Calculations on Ge-site Sb (SbGe) in SnGeSi$_{2}$O$_{8}$ [Cmmm] (site fraction 1/4) with DFT (PBEsol) (remark: doubtful) yield a substitution energy E$_{sub}$ of 3.02 eV.

With PW91, we obtain for Ni$_{3}$Cu$_{2}$Ag$_{3}$Sn$_{4}$ [P2/m] a mean density of states in a window of roughly ±0.4 eV centred on E$_{F}$ of 0.417 states/eV per atom.

With DFT (PBEsol), we obtain for a neutral Ga monovacancy (VGa) (3-fold site) in Ga$_{2}$CS [R3m] (supercell of 28 atoms) a mean radial displacement of the defect's first coordination shell (positive outward) of 0.303 Å and a maximum change in position of a host atom of 0.303 Å.

Calculations on Ti$_{3}$Co$_{2}$NiSi$_{3}$ [Amm2] with DFT (PBE) yield a lowest zone-centre optic mode frequency (negative when imaginary) of 112.0 cm⁻¹.

Calculations on a (11$\bar{2}$0)-oriented InBP$_{2}$ surface [P3m1] (slab thickness = 3.7 Å) with WC (remark: doubtful: it includes the strain energy of another functional's geometry) yield a specific surface energy of 0.20 J/m^2.

Calculations on an isolated sheet of InGaSe$_{2}$ [Cm] (2-layer) with r2SCAN+rVV10 yield an electron affinity χ of 4.26 eV.

With PW91, we obtain for a (100) film of Ba4Sr (about 11 Å thick ({210} on the underlying cubic axes)) a work function Φ of 2.34 eV.

With r2SCAN meta-GGA, we obtain for a (100)-oriented Pt$_{2}$CuAl$_{6}$ surface [I4/mmm] (slab thickness = 8.3 Å) a theoretical E$_{gap}$ of 0.00 eV.

With SevenNet-0 (machine-learned potential), we obtain for TaNbP$_{2}$ [Pmm2] a lowest zone-centre optic mode frequency (negative when imaginary) of 63.40 cm⁻¹.

With RPBE+D3, we obtain for Na$_{3}$AlGeSe [Ima2] (remark: doubtful: it includes the strain energy of another functional's geometry) a heat of formation of -0.50 eV/atom.

With DFT (PBEsol), we obtain for a (11$\bar{2}$0)-oriented Zn$_{5}$S$_{3}$Se$_{2}$ surface [R3m] (slab thickness = 5.8 Å) a specific surface energy of 0.47 J/m^2.

With DFT-LDA, we obtain for an isolated sheet of Zn$_{2}$PBr [R3m] (2-layer) a cleavage energy of 0.20 J/m^2.

With SevenNet-0 (machine-learned potential), we obtain for N-site Se (SeN) in δ-HfN (site fraction 1/16) a substitution energy E$_{sub}$ of 4.16 eV.

Calculations on a (001)-oriented Ta$_{2}$TiGe$_{2}$Si$_{4}$ surface [C222] (slab thickness = 20.1 Å) with DFT (PBE) yield a mean nearest-neighbor separation of 2.595 Å, a slab thickness between the outermost nuclei of 18.05 Å and a minimum interatomic distance of 2.573 Å.

With DFT (PBEsol), we obtain for Li$_{8}$Ag$_{4}$BiSb$_{3}$ [P$\bar{4}$3m] a maximum zone-centre vibrational frequency of the computational cell of 324.2 cm⁻¹.

Calculations on a (110)-oriented MnPtAs surface [F$\bar{4}$3m] (slab thickness = 4.2 Å) with DFT (PBE) (remark: doubtful: it includes the strain energy of another functional's geometry) yield a specific surface energy of 1.03 J/m^2.

Calculations on ZrTiSi$_{2}$O$_{8}$ [P1] with RPBE (remark: doubtful: it includes the strain energy of another functional's geometry) yield a mixing energy relative to TiSiO$_{4}$ and ZrSiO$_{4}$ in the C2 structure of -4.569 meV/atom.

Calculations on Ca2AsCl [P3m1] (under +1.5% of biaxial strain in the (0001) plane (on the ordered crystal's own axes)) with PBE+D4 yield a theoretical maximum gap around the Fermi energy of 1.876 eV and a theoretical HOMO-LUMO gap of 1.876 eV.

With DFT (PBE), we obtain for Ti2GaAl [Cmmm] a unit-cell edge length a of 5.613 Å, a b-axis length of 8.066 Å and a unit-cell edge length c of 2.820 Å.

With HSE06@PBE, we obtain for a (100)-oriented HfO$_{2}$ surface [P4$_{2}$/nmc] (slab thickness = 5.3 Å) a theoretical minimum vertical band gap of 4.258 eV. Experiment gives bulk HfO2 (monoclinic, P21/c) a smallest direct gap of 5.61 eV (powder, 300 K, diffuse reflectance).

Calculations on a (10$\bar{1}$0)-oriented hcp Tc surface [P6$_{3}$/mmc] (slab thickness = 9.4 Å) with PET-OMat-S (machine-learned potential) yield a specific surface energy of 2.53 J/m^2.

Calculations on a (110)-oriented Ga$_{3}$AsSb$_{2}$ surface [Cmc2$_{1}$] (slab thickness = 4.1 Å) with r2SCAN meta-GGA yield an ionization potential (IP) of 5.49 eV.

Calculations on Pt$_{3}$Se$_{2}$Te$_{4}$ [Cm] with r2SCAN meta-GGA yield a unit-cell edge length a of 12.95 Å, a b-axis length of 3.950 Å and a unit-cell edge length c of 8.837 Å.

With PET-OMAD-S+D3(BJ) (machine-learned potential), we obtain for Cu$_{2}$ZnSnSe$_{2}$S$_{2}$ [P1] a S-wave velocity of the polycrystalline material of 2.142 km/s and a θ$_{D}$^el of 263.1 K.